First-principles data

formula  symmetry  system  experimental value  functional  result
HfZrNi2  Pmc21  -  -  r2SCAN  majority-minus-minority spin polarisation of the current 0.00 %; lowest intraband plasma frequency over all polarization directions 2.83 eV; free-carrier plasma frequency along the direction where it is highest 3.54 eV; ρλ product 17.4 10⁻¹⁶ Ω m²; product of bulk resistivity and mean free path along the most favourable axis 14.3 10⁻¹⁶ Ω m²; resistivity–mean free path product along the least favorable axis 22.2 10⁻¹⁶ Ω m²
W$_{18}$C$_{19}$  P$\bar{6}$  -  -  r2SCAN  D$_{calc}$ 14.83 g/cm^3; E$_{hull}$ (compound itself excluded from the hull) 153 meV atom⁻¹; atomisation energy per atom 7.81 eV atom⁻¹; D(E$_{F}$) 0.16 per eV per atom
Sr$_{2}$NaSbTe  P4/nmm  -  -  r2SCAN+rVV10  D$_{calc}$ 4.37 g/cm^3; E$_{hull}$ (compound itself excluded from the hull) 39 meV atom⁻¹; atomisation energy per atom 3.46 eV atom⁻¹
Hf2ZrCN2  P63/mmc  -  -  r2SCAN  D$_{calc}$ 11.20 g/cm^3; E$_{hull}$ (compound itself excluded from the hull) 3 meV atom⁻¹; atomisation energy per atom 7.63 eV atom⁻¹; D(E$_{F}$) 0.14 per eV per atom
Pd3Te2  Ibam  no spin  -  r2SCAN  mean atomic volume 20.0 Å³ per atom
HfTa9O25  P-1  -  -  r2SCAN  bulk modulus K 130 GPa
thortveitite-type magnesium diarsenate  -  -  volume = 11.77 Å³/atom (diffraction)  r2SCAN+rVV10  mean atomic volume 11.7 Å³ per atom
Hf$_{5}$Th$_{3}$Ca$_{2}$N$_{10}$  C2/m  without spin polarization  -  r2SCAN  mean atomic volume 13.7 Å³ per atom
Ti$_{4}$Ge$_{4}$Sb$_{3}$Te  P4/nmm  -  -  r2SCAN+rVV10, with faces that a learned potential relaxed and DFT didn't  nanoparticle formation energy ΔE$_{f}$ at a size of 5 nm, using slab models relaxed only with a machine-learned interatomic potential -0.379 eV atom⁻¹
iron(III) arsenate  Pnma  -  FeAsO4 (P21/c): formation enthalpy = -899 kJ/mol (298.15 K, calorimetry)  r2SCAN+U  E$_{form}$ -1.52 eV atom⁻¹
α-LiGaO2  R-3m  -  -  r2SCAN  net magnetic moment μ 0.00 μB per atom
PtBa  P6$_{3}$/mmc  (10$\bar{1}$0) face  -  r2SCAN+rVV10  surface energy γ 0.74 J m⁻²
TlO$_{2}$H  Pmn2$_{1}$  -  -  r2SCAN+rVV10  mean atomic volume 11.2 Å³ per atom
Rh$_{3}$Cs$_{2}$Se$_{4}$  Fmmm  -  -  r2SCAN  bulk modulus K 22 GPa
BeZnSi2As4  Pc  -  -  HSE06  theoretical band gap 1.55 eV
Al$_{2}$TlPd$_{2}$Ir  P4/nmm  -  -  r2SCAN  mean atomic volume 17.3 Å³ per atom
Ni$_{4}$ScGe  F$\bar{4}$3m  -  -  r2SCAN  E$_{form}$ -0.32 eV atom⁻¹
Ti$_{5}$ZrO$_{12}$  Cm  (010) face, on: cation  -  r2SCAN  energy change upon H$_{2}$O adsorption on a metal or metalloid ion -1.02 eV; energy change upon NH$_{3}$ adsorption on a metal or metalloid ion -1.25 eV; E$_{ads}$(H$_{2}$O) − E$_{ads}$(NH$_{3}$) on a metal or metalloid ion 0.23 eV
zirconium(IV) molybdate  C2  -  -  HSE06  theoretical band gap 2.82 eV
FeMnH$_{4}$  P1  -  -  r2SCAN  net magnetic moment μ 0.06 μB per atom
Pt$_{2}$NiMo$_{3}$  P2$_{1}$/m  -  -  r2SCAN  net magnetic moment μ 0.00 μB per atom
Zn$_{2}$CaSb$_{2}$  P$\bar{3}$m1  -  band gap = 0.26 eV (polycrystal, thermal gap from the Seebeck maximum)  HSEsol  theoretical smallest direct gap 0.45 eV; D$_{calc}$ 5.53 g/cm^3; E$_{hull}$ (compound itself excluded from the hull) -51 meV atom⁻¹
Cd$_{7}$RuAs$_{16}$  I222  -  -  r2SCAN+rVV10  E$_{form}$ -0.04 eV atom⁻¹
Ag$_{9}$Ru$_{10}$Zr$_{5}$Sc$_{10}$Si  I4  -  -  PBEsol  net magnetic moment μ 0.00 μB per atom